Crystal & Symmetry & System & Functional & Remark & Result & experiment \\
\hline
SnGeSi10 & Cm & - & r2SCAN meta-GGA & - & calculated band gap 0.5 eV & - \\
TiTaSi4 & F222 & +1.5% uniaxial strain parallel to [100] & r2SCAN meta-GGA & - & mean atomic volume 14 Å³/atom & - \\
cesium hexafluorotitanate & P-3m1 & - & PET-OMat-S+D3(BJ) (machine-learned potential) & - & mean atomic volume 19 Å³/atom & volume = 18.59 Å³/atom (295 K, diffraction) \\
Ta3CP2 & Amm2 & - & r2SCAN meta-GGA & - & electronic density of states near the Fermi level (within about 0.4 eV) 0.338 states/eV per atom & - \\
Hf2Zr3TaN6 & P3m1 & - & SCAN & - & electronic density of states near the Fermi level (within about 0.4 eV) 0.272 states/eV per atom & - \\
monoclinic silver orthovanadate & - & (001) plane strained biaxially by -0.75% & r2SCAN meta-GGA & without LO-TO splitting & top zone-centre optical mode 816 1/cm & unstrained Ag3VO4 (C2/c): highest zone-centre phonon = 822 cm⁻¹ (powder, 295 K, Raman spectroscopy) \\
indium antimonide & P4/mmm & relaxed from Cmmm & r2SCAN meta-GGA & - & mean atomic volume 28 Å³/atom & InSb (F-43m): volume = 33.85 Å³/atom (diffraction) \\
CeNiSi2 & Cmcm & - & DFT (PBE) & - & lattice parameter a 4.112 Å; length of lattice vector b 16.32 Å; c-axis length 4.060 Å; mass per unit volume 6.216 g cm⁻³; mean distance to the closest neighbouring atom 2.503 Å; shortest Si nearest-neighbour distance 2.298 Å & density = 6.12 g/cm³ (CeNiSi2 type, X-ray density, X-ray diffraction) \\
GaAl2NP2 & I-4m2 & - & PET-OMAD-S (machine-learned potential) & - & modulus of rigidity (Hill average) 58.40 GPa; Young's modulus (Voigt–Reuss–Hill average) 148.4 GPa; single-crystal elastic constant C11 206.5 GPa; single-crystal elastic constant C12 49.08 GPa; single-crystal elastic constant C13 82.73 GPa; single-crystal elastic constant C33 136.7 GPa & - \\
Mo3TaS8 & P-6m2 & - & DFT (PBE) & - & electronic density of states near the Fermi level (within about 0.4 eV) 0.173 states/eV per atom & - \\
V17MnGa2Ge4 & Pmm2 & - & DFT (PBE) & - & max. atomic spin moment m_s 0.000 Bohr magnetons & - \\
L12 ScIr3 & Pm-3m & - & DFT-LDA & - & electronic density of states near the Fermi level (within about 0.2 eV) 1.061 states/eV per atom; mean Fermi speed 3.914 10⁵ m/s & - \\
TiSiC2 & P3m1 & - & PET-OMAD-S (machine-learned potential) & - & E_f -0.1 eV atom⁻¹ & - \\
NbS2Cl2 & C2/m & -2.4% uniaxial strain parallel to [100] & r²SCAN+D3(BJ) & - & hole effective mass (harmonic mean over directions) 2.354 m0; E_strain 3.045 meV atom⁻¹; σ_uniaxial (tensile > 0) -1.790 GPa & - \\
Ga2AlAs3 & I-4m2 & - & PET-MAD-S 1.6 (machine-learned potential) & - & bulk elastic modulus 65 GPa & - \\
ScGe2SbTe5 & P3m1 & +1% biaxial strain in (0001), no Poisson relaxation & PBEsol0 & - & calculated direct band gap 1.314 eV & - \\
Ba4Y2ScGaSe10 & Cm & - & r2SCAN meta-GGA & - & E_f -2.1 eV atom⁻¹ & - \\
Ga4Se3S & P3m1 & (0001) plane strained biaxially by -2% & PET-OMat-S+D3(BJ) (machine-learned potential) & - & mean atomic volume 23 Å³/atom & - \\
3R-MoS2 & R3m & +0.75% biaxial strain in the (0001) plane & GFN1-xTB (tight binding) & doubtful: it relaxed to a cell whose proportions differ from the given one's by over 8% & calculated direct band gap 1.295 eV & - \\
Sn2ZrTiO6 & P4/mmm & - & DFT (PBEsol) & - & mass per unit volume 6.070 g cm⁻³; mean distance to the closest neighbouring atom 2.137 Å; lattice parameter a 5.656 Å; c-axis length 4.041 Å; mean distance between the tin site and the 12 closest atoms 2.838 Å & - \\
Ba2TiZrO6 & P4/mmm & - & DFT (PBEsol) & - & calculated band gap 2.2 eV & Ba2TiZrO6 (alloy, Pm-3m): band gap = 3.3 eV (diffuse reflectance) \\
face-centered cubic palladium & - & - & DFT (PBEsol) & - & single-crystal elastic constant C44 74.46 GPa; isotropic Poisson ratio (VRH) 0.385; longitudinal acoustic velocity (polycrystalline average) 4.745 km/s; isotropic aggregate V_S 2.054 km/s; Debye temperature Θ_D from the average sound velocity 283.1 K & C44 = 71.7 GPa (single crystal, 300 K, adiabatic), Poisson's ratio = 0.39 (fcc), longitudinal speed of sound = 4540 m/s, or 4.54 km/s (fcc, 293 K), transverse speed of sound = 1.958 km/s (298 K, quasi-isotropic), Debye temperature = 275 K (fcc, 298 K, calorimetric) \\
Sn2GeSiO6 & R3 & - & HSE06@PBE & - & calculated band gap 2.7 eV & - \\
Au2Ni3Sn2 & Cm & - & PET-OMat-S (machine-learned potential) & - & lowest optical phonon frequency at Γ (imaginary shown as negative) 67.95 1/cm & - \\
dinickel silicide & Fm-3m & - & DFT (PBEsol) & - & mean atomic volume 12 Å³/atom & Ni2Si (P63/mmc): volume = 10.51 Å³/atom (diffraction) \\
TiVMnNi & P4mm & - & PET-OMat-S (machine-learned potential) & - & lowest optical phonon frequency at Γ (imaginary shown as negative) 148.4 1/cm & - \\
Mg5ZnO6 & P31m & - & DFT (PBE) & - & mean atomic volume 12 Å³/atom & - \\
4H-SiC & P63mc & - & non-SCC DFTB (tight binding) & without LO-TO splitting & top zone-centre optical mode 800 1/cm & SiC (3-layer polytype, F-43m): highest zone-centre phonon = 795 cm⁻¹ (Raman) \\
bismuth thiophosphate & I-4 & fixed InPS4 cell & DFT (PBEsol) & without LO-TO splitting & top zone-centre optical mode 539 1/cm & - \\
VAlSe3 & R32 & - & DFT (PBEsol) & - & electronic density of states near the Fermi level (within about 0.2 eV) 0.547 states/eV per atom; spin polarisation near the Fermi level 98.12 % & - \\
MoSeTe & P21/m & (001) plane strained biaxially by -1.6% & PBE+D3(BJ) & - & calculated band gap 0.0 eV & - \\
Ge2Au2Te5 & P-3m1 & -2.4% uniaxial strain parallel to [1-100] & rev-vdW-DF2 & - & average transverse strain 0.867 % & - \\